DFT results

HSE06 gives trigonal LiRhSe2 in P-3m1, #164 (under 16 GPa) a calculated direct band gap of 1.376 eV.
PBEsol gives Fe4Ni5 in I4/m (at 10 GPa) a ΔV/V of -4.202 %.
PBEsol predicts that Nb3MoAl4 in Amm2 has a calculated density of 6.079 g/cm^3 and a mean NN distance of 2.724 Å.
mBEEF gives monoclinic ZrVSi2O7 in C2, #5 (spins antiparallel between neighbouring (001) planes) (remark: doubtful: it includes the strain energy of another functional's geometry) a total energy referenced to the ferromagnetically initialised calculation of -0.60 meV per V atom.
PET-OMat-S (machine-learned potential) predicts that orthorhombic Ni5Sn in Cmmm, #65 (under biaxial strain of +2% in the (001) plane) has an E_strained − E_unstrained of 5.493 meV atom⁻¹ and an average in-plane stress (tensile positive) of 3.460 GPa.
r2SCAN+D3(BJ) predicts that trigonal Sn4S4SeTe3 in P3m1, #156 (under biaxial strain of +1% in the (0001) plane) has a calculated bandgap of 0.0 eV.
HSE06+D3(BJ) gives monoclinic C4H4N8O2 in P2_1/c, #14 (under 3 GPa) an atomic volume of 9 A^3/atom. In experiments on C4H4N8O2 (P21/c) at ambient pressure, the volume is 10.03 Å³/atom (153 K, diffraction).
MS-PBEl gives cubic Cd3HgSe4 in Pm-3m, #221 a density of states within about 0.2 eV of the Fermi energy of 0.199 states/eV per atom.
PBEsol gives monoclinic Cd3Zn3SeTe5 in P2/m, #10 an atomic volume of 24 A^3/atom.
HSE06+D3(BJ) predicts that rhombohedral ScHI2 in R3m, #160 has a calculated bandgap of 2.7 eV.
HSE06+D3 gives rhombohedral Bi2Se3 in R-3m (-1.5% uniaxial strain along [1-100]) a calculated direct band gap of 0.939 eV, an E_strained − E_unstrained of 1.403 meV atom⁻¹ and an applied uniaxial stress (σ > 0 for tension) of -1.007 GPa. Experimentally, unstrained Bi2Se3 (quintuple-layer structure, R-3m) has a band gap of 0.3 eV (ARPES).
PBEsol predicts that a two-dimensional (2D) nanosheet of WS2 has a calculated direct band gap of 1.940 eV.
MACE-MPA-0 (machine-learned potential) gives orthorhombic Ca2ZnO3 in Immm, #71 a formation energy of -2.5 eV atom⁻¹.
PBEsol gives tetragonal Y2NiGa in P4/mmm, #123 (same cell size and shape as Sc2NiGa) a calculated bandgap of 0.0 eV.
r2SCAN predicts that SrSnSe2 in P4/mmm has a calculated density of 5.186 g/cm^3, a mean NN distance of 3.074 Å, a cell parameter a of 4.355 Å, a cell parameter along the c axis of 6.149 Å and a minimum Sn–neighbor distance d_min of 3.074 Å.
PBEsol gives hexagonal Mn5Ge3 in P6_3/mcm, #193 ((0001)-plane biaxial strain: +2.4%, cell clamped out of plane) a mean NN distance of 2.463 Å, a shortest Mn nearest-neighbour distance of 2.442 Å and a distance from manganese to the furthest atom in its first coordination sphere of 3.077 Å.
HSE06 gives tetragonal Fe5Si in P4/mmm, #123 a net magnetic moment μ of 2.3 μ_B/atom.
r2SCAN-L predicts that MoTi5ZrN7 in R3m (remark: doubtful: it includes the strain energy of another functional's geometry) has a formation energy of -1.6 eV atom⁻¹.
PBEsol predicts that rhombohedral ErAlB2O6 in R-3, #148 has a Hill shear modulus of 83.03 GPa, a Hill-averaged Young's modulus of 215.3 GPa, a C11 of 365.4 GPa, a C12 of 128.9 GPa, a C13 of 108.4 GPa and a C33 of 218.6 GPa.
TASK predicts that orthorhombic AuRhGeS4 in Imma, #74 has a calculated bandgap of 0.9 eV.
HSE06 predicts that hexagonal Fe3SnSe2 in P6_3/mmc, #194 (same cell size and shape as Fe3SnTe2) has a calculated bandgap of 0.0 eV.
PBEsol gives tetragonal MgCdZn2S4 in I-42m, #121 a C13 of 59.07 GPa, a C33 of 93.08 GPa, a C44 of 33.02 GPa, an isotropic Poisson ratio (VRH) of 0.342, a polycrystalline longitudinal sound velocity of 5.112 km s⁻¹ and a transverse elastic wave velocity in the polycrystal of 2.503 km s⁻¹.
PET-OMat-S (machine-learned potential) gives tetragonal HfNi2Zn in P4/mmm, #123 a lowest q = 0 optical phonon frequency ν_opt (minus sign if imaginary) of 113.5 cm⁻¹.
PBEsol gives tetragonal Ge9Sn in I-4, #82 (under biaxial strain of +1.6% in the (001) plane) a density of states within about 0.2 eV of the Fermi energy of 0.024 states/eV per atom, an E_strained − E_unstrained of 4.125 meV atom⁻¹ and an average in-plane stress (tensile positive) of 1.734 GPa.